{"formula": "cubic FePt", "sg": "Pm-3m", "xc": "EAM (force field)", "remark": "not the ground state", "atomic volume [Å^3/atom]": 12.3, "expt.": "FePt (P4/mmm): volume = 13.70 Å³/atom (diffraction)"}
{"formula": "trigonal Al2As5In4N", "sg": "P3m1", "xc": "PET-OMat-S (machine-learned potential)", "atomic volume [Å^3/atom]": 25.1}